[r2SCAN+SOC] LuRu (Pm-3m): volume = 18.1 Å³/atom [experimental value: volume = 18.45 Å³/atom (diffraction)]
[HSE] MgAl2Se4 (I-4): elastic constant C33 = 52.53 GPa, elastic constant C44 = 30.98 GPa, Poisson's ratio (Hill average) = 0.262, longitudinal speed of sound in a polycrystal = 4.185 km/s, transverse speed of sound in a polycrystal = 2.375 km/s, elastic Debye temperature = 266.6 K
[GGA-PBEsol] B2 VRu (Pm-3m), +4.5% uniaxial strain along [111]: computed band gap = 0.00 eV [experimental value: unstrained VRu (CsCl type, Pm-3m): band gap = 0 eV (a metal, no gap)]
[r²SCAN] InAlP2 (P-4m2): volume = 23.0 Å³/atom
[r²SCAN] Cr5S4 (I4/m) (remark: not the ground state; doubtful): magnetic moment = 1.47 μB/atom
[r²SCAN] CuGe2Sb3 (Imm2): density = 5.729 g/cm³, mean distance to the nearest neighbour = 2.561 Å, lattice constant a = 4.287 Å, lattice constant b = 12.82 Å, lattice constant c = 6.055 Å, mean distance from the Sb site to its 4 nearest neighbours = 2.625 Å
[PET-OMat-S (machine-learned potential)] AlB3P2As2 (P3m1), -1% biaxial strain in the (0001) plane: volume = 14.4 Å³/atom
[TM] Ga3AlBP5 (R3m) (remark: doubtful: it includes the strain energy of another functional's geometry): formation energy = -0.24 eV/atom
[HSE12] CdZn3S4 (R3m), at 0.5 GPa: volume = 21.0 Å³/atom
[GGA-PBEsol] Li2Ga2Se3Te (C2) (remark: without LO-TO splitting): highest zone-center phonon = 343 cm-1
[optB86b-vdW] CaPd2As4 (I4/mmm): volume = 22.9 Å³/atom
[r²SCAN] Cu2B2S3Se (C2), +1% biaxial strain in the (001) plane: static dielectric constant = 9.4
[DFT-LDA] In5As2PSO2 (Pmm2): volume = 25.0 Å³/atom
[N12-SX] Ge3Si (P3m1), +1% biaxial strain in the (0001) plane: computed smallest direct gap = 0.617 eV
[GGA-PBEsol] TiMo5 (P-1): volume = 15.3 Å³/atom
[GGA-PBEsol] MnMoF6 (R-3): formation energy = -2.35 eV/atom